DFT results

With r2SCAN, for the best-conducting or the mean polarisation, we obtain for hexagonal SrAlSi (space group P-6m2) (remark: above a zero of ε1 at 0.90 eV that is too damped to count) a lowest plasmon resonance energy (max-conductivity or avg. polarization) of 12.64 eV.
With DD-RSH-CAM, we obtain for zircon-type scandium orthovanadate (space group I4_1/amd) a calculated energy band gap of 5.45 eV. Measurements on ScVO4 (I41/amd) find an optical gap of 3.49 eV (77 K, lowest band of the luminescence excitation spectrum).
Calculations on tetragonal Be2GeS4 (space group I-4) (temperature: 300) with r2SCAN+rVV10 yield a max. principal κL (300 K, BTE, r2SCAN) of 25.55 W/m-K, a directionally averaged lattice thermal conductivity κl at room temperature for a monoisotopic composition (Peierls–Boltzmann equation, r2SCAN) of 26.88 W/m-K, a four-phonon scattering fraction for heat-carrying modes at room temperature from the Boltzmann transport equation with r2SCAN of 3.0 %, a Λ50 at room temperature (phonon BTE, r2SCAN) of 123.7 nm, a lattice thermal conductivity along the a axis at room temperature from the Boltzmann transport equation with r2SCAN of 25.55 W/m-K and a κph(300 K) parallel to b from the Peierls–Boltzmann equation at the r²SCAN level of 25.55 W/m-K.
With HSE06+D3, we obtain for orthorhombic SmInS3 (space group Pnma) a volume per atom of 20.5 A^3/atom.
Calculations on Po2Te (space group C2/m) with DFT-r2SCAN yield a volume per atom of 37.3 A^3/atom.
Calculations on monoclinic Rb2MgI4 (space group P2_1/m) with the Bethe-Salpeter equation (on r2SCAN's bands) yield a BSE-calculated electron–hole binding energy of the lowest-lying spin-singlet exciton of 0.569 eV, an E(first bright exciton) − E(S1) of 0.000 meV, an energy of the first non-dark singlet exciton relative to the lowest singlet of 0.000 meV, a total oscillator strength of the lowest bright exciton of 1.44 per nm³, a lowest bright exciton oscillator strength for optimally polarised light of 4.3 per nm³ and an exciton singlet–triplet splitting of 163.8 meV.
Calculations on tetragonal Sr7LaBi6Br2 (space group P4/mmm) with r2SCAN+rVV10 yield an energy width of the hyperbolic regime of 0.00 eV, a C*ab of 8, a L* value of 52, an a* (+ red, − green) of -4, a CIELAB b* of -8 and a minimum plasma frequency over polarization directions of 1.75 eV.
Calculations on rhombohedral KAg3Sn4Si6As12 (space group R3m) (temperature: 300) with derived from AMSET without the carriers' screening of phonons (r2SCAN's bands fitted to HSE06's, with spin-orbit coupling), and from the phonons' Boltzmann equation (r2SCAN+rVV10) yield a dimensionless figure of merit at room temperature, optimised over hole concentration, using the computed phonon thermal conductivity of 0.53.
With r2SCAN+rVV10, we obtain for orthorhombic TiGeO4 (space group P2_12_12) a volume per atom of 9.6 A^3/atom.
With r2SCAN+rVV10, we obtain for Ca4SbBr5 (space group C2/m) a magnetic moment per atom of 0.00 μ_B/atom.
With r2SCAN, from the optical spectrum, we obtain for cubic LiPo4Te3 (space group Pm-3m) an ωp,intra of 9.27 eV.
Calculations on Pr2O2Te (space group I4/mmm) with r2SCAN+rVV10 yield a G-modulus of 40 GPa and a Young's modulus of elasticity of 102 GPa.
With r2SCAN, from the Fermi surface, we obtain for rhombohedral tetraindium tritelluride (space group R-3m) a r2SCAN mean plasma frequency ωp of 4.87 eV.
With r2SCAN+rVV10, we obtain for orthorhombic Na2PdTe2 (space group Immm) (NSP calculation) a heat of formation of -0.77 eV atom⁻¹.
With DFT-r2SCAN, we obtain for orthorhombic KLi2As (space group Pmmn) a ρ of 2.28 g/cm^3, an energy above the convex hull of competing phases of -11 meV per atom and a cohesive energy Ec of 2.44 eV atom⁻¹.
With DFT-r2SCAN, we obtain for tetragonal Sc2CuGa8 (space group P4/mmm) a √⟨v_F²⟩ of 7.39 10⁵ m/s, a ħω_p,a of 5.84 eV, an ωp,b of 5.84 eV and a c-axis plasma frequency of 4.21 eV.